Calculated properties

PBEsol run on Ba2SbZnN (P4/mmm) finished: formation energy from the elements = -0.3 eV per atom
MACE-MPA-0 (machine-learned potential) run on orthorhombic IrMo₃Nb₄ (Pmmm) finished: formation energy from the elements = -0.2 eV per atom
LDA run on orthorhombic K₂SiP₂ (Ibam) (remark: doubtful: it includes the strain energy of another functional's geometry) finished: formation energy from the elements = -0.5 eV per atom
LDA run on monoclinic In₆As₂PSb₃ (C2/m) (remark: doubtful: it includes the strain energy of another functional's geometry) finished: formation energy from the elements = 0.0 eV per atom
HSE06 run on orthorhombic Zr₃Zn (Pmm2) (remark: doubtful: it includes the strain energy of another functional's geometry) finished: formation energy from the elements = 0.0 eV per atom
BEEF-vdW run on Co2NiIn3 (C2/m) finished: formation energy from the elements = 0.2 eV per atom
GAM run on NbOsAs (F-43m) finished: formation energy from the elements = 0.1 eV per atom
PBEsol run on cubic YSr₃O (Pm-3m) finished: formation energy from the elements = -0.8 eV per atom
r2SCAN run on tetragonal In₆ScY (P4/mmm) finished: formation energy from the elements = -0.4 eV per atom
PET-OMat-S (machine-learned potential) run on monoclinic Be₂Ge₂PAs₃ (C2) finished: formation energy from the elements = -0.2 eV per atom
r2SCAN run on trigonal Al₂Pt₂Ir (P-3m1) finished: formation energy from the elements = -0.9 eV per atom
r2SCAN run on Y3Sc2InN6 (P2/m) finished: formation energy from the elements = -1.6 eV per atom
r2SCAN+rVV10 run on trigonal Re₃Se₄Te₂ (P-3m1) finished: formation energy from the elements = 0.1 eV per atom
vdW-DF3-opt1 run on tetragonal Au₂V₃ (I4/mmm) finished: formation energy from the elements = -0.1 eV per atom
HSE06 run on orthorhombic Ag₃Cu₃Pt₂La₄ (Fmm2) (remark: doubtful: it relaxed to a cell whose proportions differ from the given one's by over 8%) finished: formation energy from the elements = -0.5 eV per atom
SOGGA run on tetragonal AgSrGe₃ (I4mm) finished: formation energy from the elements = -0.4 eV per atom
PBEsol run on orthorhombic Na₂RbF₃ (Immm) finished: formation energy from the elements = -2.7 eV per atom
MACE-MPA-0 (machine-learned potential) run on tetragonal AgNa₂AsTe₄ (I-4) finished: formation energy from the elements = -0.3 eV per atom
PET-OMAD-S (machine-learned potential) run on tetragonal VCu₂AuSe₄ (P-42m) finished: formation energy from the elements = -0.4 eV per atom
rVV10 run on orthorhombic InAl₂Co₄Ge (Pmmm) (remark: doubtful: it includes the strain energy of another functional's geometry) finished: formation energy from the elements = -0.2 eV per atom
PET-OMAD-S (machine-learned potential) run on rhombohedral YCaPS (R3m) finished: formation energy from the elements = -1.9 eV per atom
r2SCAN run on orthorhombic Al₃PtNi₂ (Cmmm) finished: formation energy from the elements = -0.8 eV per atom
PBEsol+D3(BJ)-ATM run on MgCu2SiSe4 (I-42m) finished: formation energy from the elements = -0.5 eV per atom
WC run on Pt2P3N (P21) (remark: doubtful: it includes the strain energy of another functional's geometry) finished: formation energy from the elements = -0.5 eV per atom
HSE06 run on orthorhombic InRuMg₂ (Imm2) (remark: doubtful: it includes the strain energy of another functional's geometry) finished: formation energy from the elements = -0.2 eV per atom
r2SCAN+SOC run on SbGa2Al3As6 (P3m1) finished: formation energy from the elements = -0.4 eV per atom
PBEsol run on cubic PdFe₄Cr (F-43m) (remark: doubtful) finished: formation energy from the elements = 0.1 eV per atom
BEEF-vdW run on Cd5Se4Te (I4/mmm) (remark: doubtful: it includes the strain energy of another functional's geometry) finished: formation energy from the elements = -0.4 eV per atom
WC run on rhombohedral Ga₇P₄As₃ (R3m) (remark: doubtful: it includes the strain energy of another functional's geometry) finished: formation energy from the elements = -0.4 eV per atom
r2SCAN run on rhombohedral BiRbSe₂ (R-3m) finished: formation energy from the elements = -0.9 eV per atom
HSE06 run on Cu3Se2 (R32) (remark: doubtful: it includes the strain energy of another functional's geometry) finished: formation energy from the elements = -0.2 eV per atom; vs lab value: Cu3Se2 (P-421m): formation enthalpy -98.9 kJ/mol (powder, 298.15 K, calorimetry)
LDA run on cubic RuFe₃Si₄ (Im-3m) finished: formation energy from the elements = -0.6 eV per atom